Q: What does vdW-DF3-opt1 give for Nb<sub>2</sub>SiSe<sub>2</sub> (R-3m, no. 166)?
A: The density of states within about 0.2 eV of the Fermi energy is 0.444 states/eV per atom.

Q: What does N12 give for C<sub>4</sub>H<sub>3</sub>N<sub>3</sub> (Pc, no. 7) (ε_[001] = +1.5%, uniaxial) (remark: doubtful)?
A: The hole effective mass (harmonic mean over directions) is 7.100 m_0.

Q: What does rSCAN give for CoCu (P-3m1, no. 164) (external pressure of 10 GPa)?
A: The net spin moment is 0.9 μB/atom.

In the lab, Na2CO3 (C2/m) shows a volume of 11.52 Å³/atom (diffraction).
Task: estimate the PET-OMat-S (machine-learned potential) result for α-sodium carbonate.
Answer: cell volume per atom 13 Å3/atom